WC predicts that CrNbN2 [No. 123] has a magnetic moment per atom of 0.6 μB/atom.

PET-OMat-S (machine-learned potential) gives GeSi2Sb4 [No. 11] a lowest Γ-point phonon frequency excluding acoustic modes (imaginary reported as negative) of -34.02 cm^-1.

PBEsol predicts that SrCuO2 [No. 123] (using the CaCuO2 cell parameters) has a ⟨dNN⟩ of 2.054 Å and a mean bond length between the Sr site and its 8 nearest neighbours of 2.478 Å.

r2SCAN gives ordered W0.75Mo0.25O3 [No. 25] ((001) biaxial strain, ε = +0.8%) a strain energy per atom of 2.464 meV per atom and a mean in-plane stress (negative in compression) of 3.542 GPa.

PBE gives ordered In0.75Ga0.25Se [No. 97] ((110) biaxial strain, ε = -1.2%) a cell volume per atom of 28 Å^3/atom.

PBEsol gives GeSiCSn [P3m1] an electronic density of states near the Fermi level (within about 0.2 eV) of 0.225 states/eV per atom.

PBEsol predicts that InAlN2 [P3m1] has an a-axis lattice constant of 3.314 Å, a unit-cell edge length c of 10.85 Å, a volumetric mass density of 5.463 g/cm³ and a ⟨dNN⟩ of 1.972 Å.

r2SCAN gives ε-Ti2N [No. 136] ((001) biaxial strain, ε = -0.8%) a cell volume per atom of 12 Å^3/atom. Experimentally, unstrained Ti2N (P42/mnm) has a volume of 12.37 Å³/atom (diffraction).

PBE predicts that Fe2Pt3 [No. 139] has a magnetic moment per atom of 1.4 μB/atom.

CHGNet 0.3.0 (machine-learned potential) predicts that KLaSn2O6 [P4/mmm] has a Voigt–Reuss–Hill shear modulus of 63.62 GPa, an E_Hill of 166.2 GPa, a stiffness matrix element C11 of 249.1 GPa, a stiffness matrix element C12 of 83.75 GPa, a stiffness matrix element C13 of 92.48 GPa and a stiffness matrix element C33 of 248.5 GPa.

PBE+D3(BJ) predicts that In3GaSe3S [No. 156] (remark: without LO-TO splitting) has a maximum zone-center phonon frequency (no LO-TO splitting) of 277 cm^-1.

PBE gives BaGe [Cmcm] a cell volume per atom of 34 Å^3/atom. Experiment gives it a volume of 32.45 Å³/atom (diffraction).